Calculations on ordered Si0.5Ge0.5 (No. 8) (+1.6% biaxial strain in the (010) plane) with GW (G0W0 from PBEsol) yield a calculated smallest direct gap of 1.541 eV.
Calculations on AlB3N4 (No. 25) with HSE06@PBE yield a calculated smallest direct gap of 4.073 eV.
In experiments on TiO2 (P42/mnm), the smallest direct gap is 3.2 eV (rutile). Calculations on rutile (titanium(IV) oxide) with PBE0 yield a calculated smallest direct gap of 4.090 eV.
In experiments on CdZnSe2 (alloy, F-43m), the band gap is 2.1 eV (experimental value quoted from Adachi's 2009 compilation). With DFT-LDA, we obtain for CdZnSe2 (P3m1) a calculated smallest direct gap of 0.577 eV.
Calculations on strontium gallium tantalate (Sr2GaTaO6) (No. 12) with GGA-PBE yield a calculated smallest direct gap of 4.064 eV.
Experimentally, HfO2 (monoclinic, P21/c) has a smallest direct gap of 5.61 eV (powder, 300 K, diffuse reflectance). Calculations on o-hafnium(IV) oxide (No. 29) with GGA-PBE yield a calculated smallest direct gap of 4.709 eV.
When SnS2 (P-3m1) is measured, the smallest direct gap is 2.88 eV (optical measurement). With HSE06@PBE, we obtain for stannic sulfide (SnS2) (No. 227) a calculated smallest direct gap of 2.153 eV.
Calculations on a sheet of BP with GGA-PBE yield a calculated smallest direct gap of 0.883 eV.
With PBE0@PBE, we obtain for InAlAsCl (R3m) a calculated smallest direct gap of 2.718 eV.
In experiments on CsBr (CsCl type, Pm-3m), the band gap is 7.3 eV (mostly low-temperature values). With rSCAN, we obtain for rocksalt caesium bromide a calculated smallest direct gap of 4.846 eV.
With GGA-PBEsol, we obtain for RbLaS2 (R-3m) (-0.8% uniaxial strain along [0001]) a calculated smallest direct gap of 2.717 eV.
Calculations on GaYN2 (No. 166) with GGA-PBEsol yield a calculated smallest direct gap of 1.937 eV.
Calculations on MgHfO3 (P4mm) with PBEsol+U yield a calculated smallest direct gap of 2.341 eV.
With HSE, we obtain for ordered Ga0.4Al0.6P (No. 119) (at 6 GPa) a calculated smallest direct gap of 2.234 eV.
Calculations on ordered Hf0.5Zr0.5O2 (No. 119) with HSE06@PBE yield a calculated smallest direct gap of 6.296 eV.
In experiments on unstrained In0.5Ga0.5P (alloy, F-43m), the band gap is 1.85 eV (direct). With PBEsol+D3(BJ), we obtain for ordered In0.5Ga0.5P (No. 156) (-1% uniaxial strain along [0001]) a calculated smallest direct gap of 0.721 eV.